DFT results

Calculations on orthorhombic RhPtAl2 in Cmmm with r²SCAN+SOC yield a density of states N(E) averaged over approximately EF ± 0.2 eV of 0.313 states/eV per atom, a ⟨vF⟩ of 7.190 10⁵ m/s and an energy relative to the I4/mmm phase of 15.80 meV per atom. In the lab, unstrained Ir (Fm-3m) shows a volume of 14.15 Å³/atom (diffraction). With PET-OMAD-S (machine-learned potential), we obtain for fcc iridium in Fm-3m (uniaxial strain ε = -0.75% along [111]) a V/N of 14.0 Å³/atom. With PBEsol+SOC, we obtain for Mg5SeTe4 in I-4m2 (-2% biaxial strain in the (001) plane) a computed energy gap of 1.85 eV. With SevenNet-0 (machine-learned potential), we obtain for CaAg2GeS4 in I222 (-0.75% uniaxial strain along [100]) a V/N of 22.3 Å³/atom. With rSCAN, we obtain for trigonal Al3P2As in P3m1 (remark: doubtful: it includes the strain energy of another functional's geometry) a formation energy of -0.73 eV/atom. Calculations on monoclinic Ga3B2As4Sb in Cm with PET-MAD-S 1.6 (machine-learned potential) yield a V/N of 19.7 Å³/atom. Calculations on HfTi2InB in P4/mmm with DFT-PBEsol (remark: without LO-TO splitting) yield a highest optical phonon frequency at Γ of 683 cm-1. Calculations on rhombohedral Cu2SnCl6 in R3 with DFT (LDA) yield a computed lowest direct band-gap energy E_dir of 0.726 eV. With HISS, we obtain for orthorhombic MoCuAl in Imma a density of states N(E) averaged over approximately EF ± 0.2 eV of 0.264 states/eV per atom. With PET-OMat-S (machine-learned potential), we obtain for CoInSi in P21/m (+2% biaxial strain in the (010) plane) a frequency of the lowest Γ-point optical mode (negative values denote imaginary frequencies) of 96.04 cm-1. Experimentally, CdSe (P63mc) has a thermal conductivity of 0.09 W/(cm K), or 9 W/(m K) (wurtzite, 300 K), a thermal conductivity of 6.2 W/(m K) (hexagonal, point group 6mm, single crystal, in the basal plane, 293 K) and a thermal conductivity of 6.9 W/(m K) (hexagonal, single crystal, along c, undoped). With DFT-r2SCAN, we obtain for wurtzite CdSe in P63mc a κl,avg (300 K) of 8.234 W/mK, a 300 K lattice thermal conductivity (LTC) transverse to the c axis of 8.106 W/mK, a κL,c(300 K) of 8.489 W/mK and a κl,avg (300 K, no isotope scattering) of 8.451 W/mK. With r²SCAN+D3(BJ)-ATM, we obtain for trigonal Li6OTe2 in P-3m1 (remark: without LO-TO splitting) a highest optical phonon frequency at Γ of 533 cm-1. Calculations on monoclinic ordered Cd0.75Hg0.25SnS in Cm (uniaxial strain ε = +2% along [001]) with DFT-HSE06 yield a density of states N(E) averaged over approximately EF ± 0.4 eV of 0.154 states/eV per atom, an energy relative to the unstrained structure of 0.856 meV per atom and a uniaxial stress (+ tensile, − compressive) of 0.492 GPa. With DFT-HSE06, we obtain for trigonal ordered Zn0.5Hg0.5Se0.25Te0.75 in P3m1 ((10-10) biaxial strain, ε = -0.8%) a computed energy gap of 0.38 eV. With MACE-MPA-0 (machine-learned potential), we obtain for rhombohedral copper chromium diselenide in R3m (under an applied pressure of 10 GPa) a frequency of the lowest Γ-point optical mode (negative values denote imaginary frequencies) of 89.74 cm-1. Calculations on HfV3S3Se5 in P3m1 (on the lattice of HfSn3S3Se5) with DFT (LDA) yield a total magnetic moment per atom of 0.28 μB per atom. With DFT-HSE06, we obtain for LaCu4In in F-43m (-2% biaxial strain in the (001) plane) an energy relative to the unstrained structure of 5.504 meV per atom and a mean in-plane normal stress in the tension-positive convention of -2.542 GPa. Calculations on hexagonal Au3Sn2In in P-6m2 with DFT (LDA) yield a density of states N(E) averaged over approximately EF ± 0.2 eV of 0.337 states/eV per atom. Calculations on rhombohedral ordered ZnS0.8Te0.2 in R3m (under an applied pressure of 3 GPa) with DFT-HSE06 yield a computed lowest direct band-gap energy E_dir of 1.230 eV. With SevenNet-l3i5 (machine-learned potential), we obtain for Ba4As2ClBr in P2/m a Voigt–Reuss–Hill shear modulus of 14.14 GPa, a VRH-averaged elastic modulus E of 36.54 GPa, a Hill-averaged Poisson ratio of 0.292, a vL (polycrystal) of 3.286 km/s, a transverse acoustic velocity vT in polycrystalline form of 1.782 km/s and a Debye temperature derived from elastic moduli of 176.1 K. With DFT-HSE06, we obtain for tetragonal Ag2Au in I4/mmm a computed energy gap of 0.00 eV. With DFT-HSE06, we obtain for tetragonal RuNiZn2 in P4/mmm a density of states N(E) averaged over approximately EF ± 0.2 eV of 0.677 states/eV per atom, a ⟨vF⟩ of 4.269 10⁵ m/s, an elastic modulus C11 of 168.9 GPa, an elastic modulus C12 of 191.0 GPa, an elastic modulus C13 of 153.3 GPa and an elastic modulus C33 of 218.8 GPa. With DFT-PBEsol, we obtain for rhombohedral Ga6AlP3Sb4 in R3m a formation energy of -0.17 eV/atom. Calculations on SrMgAl in P4/nmm with r²SCAN+SOC yield a V/N of 29.5 Å³/atom. With DFT-r2SCAN, we obtain for Ti2Ru3Al in P4/mmm (+1.2% biaxial strain in the (001) plane) a V/N of 14.3 Å³/atom. With WC, we obtain for tetragonal SrSe3 in P-421m (remark: doubtful) a hole effective mass (harmonic mean over directions) of 0.908 m0. Calculations on 1T-niobium disulfide with HSE06+D3(BJ) yield a V/N of 17.7 Å³/atom. Calculations on hexagonal EuZnSi in P63/mmc with PBEsol+U yield a total magnetic moment per atom of 2.35 μB per atom. With DFT-r2SCAN, we obtain for orthorhombic indium(I) sulfide in Cmcm ((001) biaxial strain, ε = -3%) a longest S–neighbour distance in the first coordination sphere of 2.999 Å and a strain perpendicular to the (001) plane of 0.683 %. With DFT-HSE06, we obtain for tetragonal ordered Ba0.5Sr0.5PbO2 in P4/mmm an electron band mass of 0.18 m0. With TM, we obtain for K2NbRuO6 in Fm-3m (remark: doubtful: a missing or small moment may come from starting with too little spin, or none) a density of states N(E) averaged over approximately EF ± 0.2 eV of 0.547 states/eV per atom. Calculations on orthorhombic PbZnO2 in Pnma (under an applied pressure of 8 GPa) with DFT-r2SCAN yield a V/N of 13.5 Å³/atom.